[PBE] K2As2SnS6 (space group P-3, No. 147): mean atomic volume = 27.1 Å^3/atom [observed: volume = 25.59 Å³/atom (293 K, diffraction)]
[PBEsol] TaNbV2O10 (space group Pm): theoretical E_g^dir = 1.450 eV
[MACE-MPA-0 (machine-learned potential)] RuCoNi2Ge4 (space group Pm): formation energy per atom = -0.27 eV/atom
[LDA] ordered GaP0.375As0.25Sb0.375 (space group Pm, No. 6), +2.4% equibiaxial strain in (100), other strain components zero: strain energy per atom = 13.38 meV per atom, avg. in-plane stress (+ = tension) = 3.588 GPa
[PBE] LiCuIn2Se4 (space group I-4, No. 82), biaxially strained by -1.2% in the (001) plane: strain energy per atom = 1.132 meV per atom, avg. in-plane stress (+ = tension) = -0.587 GPa
[r2SCAN] Sr2RuSnO6 (space group I4/m, No. 87), biaxially strained by +1.6% in the (001) plane: maximum local spin moment = 1.500 Bohr magnetons
[RPBE] cubic TaC: mean density of states in a window of roughly ±0.2 eV centred on E_F = 0.326 states/eV per atom, mean Fermi speed = 9.367 10⁵ m/s
[PBE+D3(BJ)] VPtSe4 (space group C2/m), -0.8% biaxial strain in the (100) plane: mean density of states in a window of roughly ±0.2 eV centred on E_F = 0.403 states/eV per atom, spin polarization near the Fermi level = 59.81 %, maximum local spin moment = 1.250 Bohr magnetons, strain energy per atom = 1.124 meV per atom, avg. in-plane stress (+ = tension) = -1.017 GPa
[PBE] ordered Sc0.5Al0.5N (space group P4/mmm, No. 123), biaxially strained by +1% in the (110) plane (remark: without LO-TO splitting): highest phonon wavenumber at q = 0 (without LO–TO splitting) = 596 cm⁻¹
[SevenNet-l3i5 (machine-learned potential)] Fe5Co4Pt2Ni3 (space group P4mm), +1.5% uniaxial strain along [001] (remark: doubtful: it relaxed to a cell whose proportions differ from the given one's by over 8%): mean atomic volume = 11.9 Å^3/atom
[PBE0@PBE] HfOS (space group P213), +1.5% biaxial strain in the (001) plane: theoretical E_g^dir = 5.495 eV
[r2SCAN] HfSnO4 (space group Pnc2): theoretical bandgap = 3.68 eV
[PBE] inverse perovskite Ti3AlN, biaxially strained by +1.5% in the (001) plane: mean atomic volume = 14.3 Å^3/atom
[PBE+U] CsCoTiF7 (space group Cmcm, No. 63): mean atomic volume = 15.9 Å^3/atom
[PET-MAD-S 1.6 (machine-learned potential)] Cd3MgS3Se (space group P3m1): formation energy per atom = -1.01 eV/atom
[PBE] ordered Si0.5Sn0.5 (space group Cm, No. 8), uniaxial strain ∥ [010]: +1.5%: mean atomic volume = 27.7 Å^3/atom
[PBE] ordered Ta0.5Nb0.5N (space group C2/m, No. 12), at 6 gigapascals: mean density of states in a window of roughly ±0.2 eV centred on E_F = 0.367 states/eV per atom
[r2SCAN+rVV10] ordered Hf0.25Zr0.75O2 (space group P-4m2, No. 115): formation energy per atom = -3.87 eV/atom
[MACE-MPA-0 (machine-learned potential)] AgCu2Sn (space group Pmm2, No. 25) (remark: without LO-TO splitting): highest phonon wavenumber at q = 0 (without LO–TO splitting) = 171 cm⁻¹
[PBE] CoPtNi (space group Imm2, No. 44), +2% equibiaxial strain in (001), other strain components zero: average nearest-neighbour interatomic distance = 2.595 Å, min. Pt–1NN distance = 2.590 Å, longest Pt bond length in the first coordination shell = 2.706 Å
[PBEsol] Co2PtNi2 (space group R3m, No. 160), +3.6% equibiaxial strain in (11-20), other strain components zero: mean density of states in a window of roughly ±0.2 eV centred on E_F = 1.322 states/eV per atom, spin polarization near the Fermi level = -73.34 %, maximum local spin moment = 1.838 Bohr magnetons, strain energy per atom = 48.02 meV per atom, avg. in-plane stress (+ = tension) = 16.59 GPa
[revPBE] Sc2Nb2AuAg (space group P-1, No. 2), C2/m site ordering: mean density of states in a window of roughly ±0.4 eV centred on E_F = 0.793 states/eV per atom
[GFN1-xTB (tight binding)] 3C-SiC (space group F-43m, No. 216), biaxially strained by +1% in the (001) plane: strain energy per atom = 2.431 meV per atom, avg. in-plane stress (+ = tension) = 3.415 GPa
[PBE] ordered NiAs0.5Sb0.5 (space group P-6m2, No. 187), at 2 gigapascals: mean density of states in a window of roughly ±0.2 eV centred on E_F = 0.539 states/eV per atom, mean Fermi speed = 5.773 10⁵ m/s